DFT results

Q: What does CHGNet 0.3.0 (machine-learned potential) give for Ag6AsPS8 (space group Pm) (-1.6% strain applied along the [100] axis)?
A: The volume is 23 Å³/atom.

Q: What does PBEsol give for ordered Mg0.25Cd0.75Te (space group Amm2) (remark: doubtful)?
A: The static dielectric constant is 11.

Q: What does MACE-MPA-0 (machine-learned potential) give for YRhAuAg (space group Pmmm)?
A: The shear modulus (Hill average) is 43.02 GPa, the Young's modulus (Hill average) is 114.8 GPa, the Poisson's ratio (Hill average) is 0.334, the longitudinal speed of sound in a polycrystal is 3.940 km/s, the transverse speed of sound in a polycrystal is 1.967 km/s and the elastic Debye temperature is 248.2 K.

Task: estimate the PBEsol result for YAgS2 (space group P-3m1).
Answer: bulk modulus 74 GPa

Q: What does MS-B86bl give for CsCl-type CoSi (space group Pm-3m)?
A: The density of states within about 0.2 eV of the Fermi level is 0.549 states/eV per atom, the mean Fermi velocity is 2.743 10⁵ m/s, the spin polarisation near the Fermi level is -65.11 % and the largest spin moment on one atom is 0.916 μB.

Task: estimate the PBEsol+DMFT result for MoAs2 (space group P-6m2).
Answer: largest lasting moment of a d shell in the paramagnet 0.061 μB and largest instantaneous moment of a d shell 1.751 μB

Q: What does PBEsol give for Ir10CoNi (space group I4/mmm)?
A: The volume is 13 Å³/atom.

Task: estimate the LC-ωPBE result for RbK2ReO4 (space group I-4) ((001) in-plane biaxial strain of +0.8%).
Answer: calculated band gap 9.2 eV

Q: What does r2SCAN give for SnZrI6 (space group R-3)?
A: The calculated band gap is 1.3 eV.

Q: What does r2SCAN give for YNbO4 (space group P2/c) (+2.4% strain along the [100] axis, no transverse cell relaxation)?
A: The energy relative to the unstrained cell is 6.895 meV/atom and the uniaxial stress, positive in tension is 7.434 GPa.

Task: estimate the PBEsol result for CaYAgGa (space group F-43m).
Answer: bulk modulus 59 GPa

Task: estimate the LDA result for ordered TiGe0.5Si1.5 (space group C2) (remark: doubtful: it includes the strain energy of another functional's geometry).
Answer: formation energy -0.6 eV/atom

Task: estimate the PBEsol on HSE06 bands + SOC result for RbNa2P (space group Fm-3m).
Answer: electron mobility at 300 K (mean over directions) 271.4 cm²/(V s)

Task: estimate the RPA@r2SCAN result for LaPd2Al (space group R-3m).
Answer: formation energy -0.9 eV/atom

Task: estimate the r2SCAN result for La2PdCuAl4 (space group Amm2).
Answer: density of states within about 0.2 eV of the Fermi level 0.390 states/eV per atom

Task: estimate the vdW-DF result for NbIr2 (space group I4/mmm).
Answer: volume 17 Å³/atom

Q: What does N12 give for TiPt4Al3 (space group I4/mmm)?
A: The lowest optical phonon at the zone centre (negative if imaginary) is 43.05 cm⁻¹.

Q: What does optPBE-vdW give for ordered AlSiTe0.5S0.5 (space group P2/m)?
A: The mean electron effective mass is 0.38 m_e.

Q: What does LDA give for Li2Cd2PBi (space group R3m)?
A: The volume is 22 Å³/atom.

Task: estimate the r2SCAN result for KGaSi (space group P-6m2).
Answer: formation energy -0.2 eV/atom

Q: What does evGW0@PBEsol give for α-MoTe2 (+3% shear deformation between [1-100] and [0001])?
A: The calculated smallest direct gap is 1.397 eV.
Experimentally, MoTe2 (P63/mmc) has a smallest direct gap of 1.06 eV (roughly, as the A exciton's energy, at an unstated temperature, by spectroscopic ellipsometry, on exfoliated multilayer flakes).

Q: What does PBEsol+DMFT give for Ta2Ni (space group Fmmm)?
A: The largest lasting moment of a d shell in the paramagnet is 0.065 μB, the largest instantaneous moment of a d shell is 1.044 μB and the mass enhancement of the quasiparticles is 1.093.

Q: What does PBEsol give for ordered Sr0.5Ba0.5Al (space group Amm2)?
A: The phonon-limited resistivity at 300 K is 104 μΩ cm.

Task: estimate the PBEsol result for Si5C (space group Imm2) (under 6 GPa).
Answer: volume 15 Å³/atom